In the lab, VBO3 (R-3c) shows a = 4.573, c = 14.32 Å (diffraction). Calculations on calcite-type VBO3 (spin polarisation off) with GGA-PBE yield a unit-cell edge length a of 4.606 Å, a cell parameter along the c axis of 14.55 Å, a volumetric mass density of 4.089 g/cm^3 and an avg. NN distance r_NN of 1.512 Å.
With GGA-PBEsol, we obtain for Ti3Hf2C2N3 (Cm, #8) (under biaxial strain of -4.5% in the (010) plane) a unit-cell edge length a of 9.759 Å, a lattice parameter b of 3.177 Å, a cell parameter along the c axis of 7.243 Å, a volumetric mass density of 9.577 g/cm^3, an avg. NN distance r_NN of 2.083 Å and a shortest N nearest-neighbour distance of 2.064 Å.
With GGA-PBE, we obtain for MnCoNi6 (C2/m, #12) a unit-cell edge length a of 7.923 Å, a lattice parameter b of 3.551 Å, a cell parameter along the c axis of 7.096 Å, a volumetric mass density of 8.668 g/cm^3, an avg. NN distance r_NN of 2.485 Å and a lattice parameter β (conventional cell) of 116.6 °.
Calculations on BiFe2AlO6 (R3, #146) with GGA-PBE yield a unit-cell edge length a of 5.255 Å, a cell parameter along the c axis of 14.14 Å, a volumetric mass density of 6.535 g/cm^3, an avg. NN distance r_NN of 1.981 Å, a shortest Al nearest-neighbour distance of 1.952 Å and a longest Al–X distance (X = first-shell neighbor) of 1.966 Å.
With GGA-PBEsol, we obtain for Ni2ZnGe (Fm-3m, #225) (pressurized to 1.5 GPa) a unit-cell edge length a of 5.712 Å, a volumetric mass density of 9.102 g/cm^3, an avg. NN distance r_NN of 2.473 Å, a shortest Ge nearest-neighbour distance of 2.473 Å, a longest Ge–X distance (X = first-shell neighbor) of 2.473 Å and a change in cell volume of -0.821 %.
With r²SCAN, we obtain for WMo3N2 (Cm, #8) (under biaxial strain of -4.5% in the (001) plane) a unit-cell edge length a of 8.729 Å, a lattice parameter b of 4.054 Å, a cell parameter along the c axis of 8.657 Å, a volumetric mass density of 11.84 g/cm^3, an avg. NN distance r_NN of 2.077 Å and a shortest Mo nearest-neighbour distance of 2.048 Å.
With rev-vdW-DF2, we obtain for WNbTe4 (P-6m2, #187) (pressurized to 4 GPa) a unit-cell edge length a of 3.536 Å, a cell parameter along the c axis of 13.33 Å, a volumetric mass density of 9.054 g/cm^3 and an avg. NN distance r_NN of 2.746 Å.
Calculations on SrSc2HfO6 (Imm2, #44) (under biaxial strain of -1.5% in the (001) plane) with GGA-PBEsol yield a unit-cell edge length a of 5.667 Å, a lattice parameter b of 7.813 Å, a cell parameter along the c axis of 5.537 Å, a volumetric mass density of 6.123 g/cm^3, an avg. NN distance r_NN of 2.055 Å and a shortest Hf nearest-neighbour distance of 2.025 Å.
Calculations on SnSi4C2Ge3 (Cm) (+1% uniaxial strain along [001]) with GGA-PBE yield a unit-cell edge length a of 12.40 Å, a lattice parameter b of 3.583 Å, a cell parameter along the c axis of 9.062 Å, a volumetric mass density of 4.483 g/cm^3, an avg. NN distance r_NN of 2.110 Å and a shortest Sn nearest-neighbour distance of 2.249 Å.
Calculations on Cr3Fe3Sn2 (P-6m2, #187) with GGA-PBE yield a unit-cell edge length a of 5.500 Å, a cell parameter along the c axis of 4.347 Å, a volumetric mass density of 8.178 g/cm^3, an avg. NN distance r_NN of 2.471 Å, a shortest Sn nearest-neighbour distance of 2.755 Å and a longest Sn–X distance (X = first-shell neighbor) of 2.854 Å.
Calculations on TiTa2NbC4 (R3m, #160) with GGA-PBEsol yield a unit-cell edge length a of 3.122 Å, a cell parameter along the c axis of 30.51 Å, a volumetric mass density of 10.65 g/cm^3, an avg. NN distance r_NN of 2.198 Å, a shortest Nb nearest-neighbour distance of 2.211 Å and a longest Nb–X distance (X = first-shell neighbor) of 2.226 Å.
As measured, CuO (C2/c) has a density of 6.4 g/cm³ (293 to 298 K). With GGA-PBE, we obtain for CuO (P42/mmc, #131) a unit-cell edge length a of 2.952 Å, a cell parameter along the c axis of 5.160 Å, a volumetric mass density of 5.873 g/cm^3, an avg. NN distance r_NN of 1.960 Å, a shortest Cu nearest-neighbour distance of 1.960 Å and a longest Cu–X distance (X = first-shell neighbor) of 1.960 Å.
With GGA-PBE, we obtain for CaZrRh2In10 (Pmmm) (-1.2% uniaxial strain along [001]) a unit-cell edge length a of 4.662 Å, a lattice parameter b of 7.461 Å, a cell parameter along the c axis of 9.214 Å, a volumetric mass density of 7.696 g/cm^3, an avg. NN distance r_NN of 2.880 Å and a shortest Rh nearest-neighbour distance of 2.742 Å.
Calculations on Sn3Ge4Te7 (C2/m, #12) (under biaxial strain of -3% in the (010) plane) with r²SCAN yield a unit-cell edge length a of 18.36 Å, a lattice parameter b of 4.405 Å, a cell parameter along the c axis of 10.35 Å, a volumetric mass density of 6.591 g/cm^3, an avg. NN distance r_NN of 2.960 Å and a shortest Ge nearest-neighbour distance of 2.904 Å.
With GGA-PBE, we obtain for Ba2MnOs4Si4 (Cmcm, #63) a unit-cell edge length a of 11.04 Å, a lattice parameter b of 6.982 Å and a cell parameter along the c axis of 11.24 Å.
Calculations on GaAl5N5As (P3m1, #156) with rVV10 yield a unit-cell edge length a of 3.117 Å, a cell parameter along the c axis of 18.72 Å, a volumetric mass density of 3.685 g/cm^3 and an avg. NN distance r_NN of 1.960 Å.
Measurements on TiRu (Pm-3m) at ambient pressure find a = 3.07 Å (diffraction). With GGA-PBEsol, we obtain for B2 TiRu (Pm-3m) (at 5 GPa) a unit-cell edge length a of 3.024 Å, a volumetric mass density of 8.945 g/cm^3, an avg. NN distance r_NN of 2.619 Å, a shortest Ti nearest-neighbour distance of 2.619 Å, a longest Ti–X distance (X = first-shell neighbor) of 2.619 Å and a change in cell volume of -2.033 %.
Calculations on TiZr2NbSi4 (Pmmm) (-1.2% biaxial strain in the (001) plane) with GGA-PBEsol yield a unit-cell edge length a of 3.674 Å, a lattice parameter b of 4.515 Å, a cell parameter along the c axis of 7.682 Å, a volumetric mass density of 5.676 g/cm^3, an avg. NN distance r_NN of 2.624 Å and a shortest Si nearest-neighbour distance of 2.575 Å.
When PdCoO2 (R-3m) is measured, a = 2.83, c = 17.73 Å (3R delafossite, 300 K). With GGA-PBEsol, we obtain for delafossite PdCoO2 (R-3m) a unit-cell edge length a of 2.814 Å, a cell parameter along the c axis of 17.62 Å, a volumetric mass density of 8.139 g/cm^3, an avg. NN distance r_NN of 1.909 Å, a shortest O nearest-neighbour distance of 1.884 Å and a longest O–X distance (X = first-shell neighbor) of 1.981 Å.
Calculations on GeSi5N8 (I-4, #82) with GGA-PBEsol yield a unit-cell edge length a of 6.501 Å, a cell parameter along the c axis of 6.548 Å, a volumetric mass density of 3.901 g/cm^3 and an avg. NN distance r_NN of 1.750 Å.
Calculations on Al3As2Sb (I-4m2, #119) (uniaxially strained by -0.75% along [001]) with r²SCAN yield a unit-cell edge length a of 4.146 Å, a cell parameter along the c axis of 17.38 Å, a volumetric mass density of 3.921 g/cm^3, an avg. NN distance r_NN of 2.507 Å, a shortest Sb nearest-neighbour distance of 2.621 Å and a longest Sb–X distance (X = first-shell neighbor) of 2.621 Å.
Calculations on YLuTa2O8 (C2, #5) with r²SCAN yield a unit-cell edge length a of 6.965 Å, a lattice parameter b of 10.91 Å, a cell parameter along the c axis of 5.052 Å, a volumetric mass density of 8.617 g/cm^3, an avg. NN distance r_NN of 1.962 Å and a lattice parameter β (conventional cell) of 130.8 °.
With GGA-PBE, we obtain for CaHfNP (R3m, #160) a unit-cell edge length a of 3.504 Å, a cell parameter along the c axis of 18.79 Å, a volumetric mass density of 6.573 g/cm^3 and an avg. NN distance r_NN of 2.447 Å.
Calculations on SrCuOS (Pmmm, #47) with GGA-PBE yield a unit-cell edge length a of 3.897 Å, a lattice parameter b of 4.295 Å, a cell parameter along the c axis of 4.415 Å, a volumetric mass density of 4.476 g/cm^3 and an avg. NN distance r_NN of 2.351 Å.
With GGA-PBEsol, we obtain for TiNbCo4 (Pmma, #51) (under biaxial strain of +2.4% in the (010) plane) a unit-cell edge length a of 4.780 Å, a lattice parameter b of 4.584 Å, a cell parameter along the c axis of 6.761 Å, a volumetric mass density of 8.441 g/cm^3, an avg. NN distance r_NN of 2.455 Å and a longest Nb–X distance (X = first-shell neighbor) of 2.944 Å.
Calculations on TiSn2S6 (P-3m1, #164) (under biaxial strain of +1.2% in the (0001) plane) with PBE+D3(BJ) yield a unit-cell edge length a of 3.621 Å, a cell parameter along the c axis of 17.01 Å, a volumetric mass density of 4.105 g/cm^3, an avg. NN distance r_NN of 2.537 Å, a shortest Ti nearest-neighbour distance of 2.471 Å and a longest Ti–X distance (X = first-shell neighbor) of 2.471 Å.
Calculations on RbKS3 (Cmc21, #36) with GGA-PBEsol yield a unit-cell edge length a of 7.365 Å, a lattice parameter b of 10.01 Å, a cell parameter along the c axis of 7.477 Å, a volumetric mass density of 2.661 g/cm^3, an avg. NN distance r_NN of 2.531 Å and a shortest K nearest-neighbour distance of 3.106 Å.
With GGA-PBEsol, we obtain for HfTi3O8 (C222) (at 16 GPa) a unit-cell edge length a of 5.358 Å, a lattice parameter b of 9.276 Å, a cell parameter along the c axis of 5.369 Å, a volumetric mass density of 5.602 g/cm^3, an avg. NN distance r_NN of 1.904 Å and a shortest O nearest-neighbour distance of 1.874 Å.
With GGA-PBEsol, we obtain for In3GaAl2N6 (P3m1, #156) (ordered P3m1 structure with 25% unlike-atom pairs) a unit-cell edge length a of 3.324 Å, a cell parameter along the c axis of 16.39 Å, a volumetric mass density of 5.846 g/cm^3 and an avg. NN distance r_NN of 1.977 Å.
Calculations on CoNiCu (P3m1, #156) with GGA-PBE yield a unit-cell edge length a of 2.504 Å, a cell parameter along the c axis of 6.207 Å, a volumetric mass density of 8.930 g/cm^3, an avg. NN distance r_NN of 2.473 Å, a shortest Cu nearest-neighbour distance of 2.504 Å and a longest Cu–X distance (X = first-shell neighbor) of 2.562 Å.
Calculations on Pb3S2Se (P-3m1) (+0.75% uniaxial strain along [0001]) with GGA-PBEsol yield a unit-cell edge length a of 4.210 Å, a cell parameter along the c axis of 10.41 Å, a volumetric mass density of 7.947 g/cm^3, an avg. NN distance r_NN of 2.973 Å, a shortest Pb nearest-neighbour distance of 2.960 Å and a longest Pb–X distance (X = first-shell neighbor) of 3.039 Å.
Calculations on Ni3Fe (I4/mmm, #139) with GGA-PBE yield a unit-cell edge length a of 3.541 Å, a cell parameter along the c axis of 7.079 Å, a volumetric mass density of 8.679 g/cm^3, an avg. NN distance r_NN of 2.503 Å, a shortest Fe nearest-neighbour distance of 2.503 Å and a longest Fe–X distance (X = first-shell neighbor) of 2.504 Å.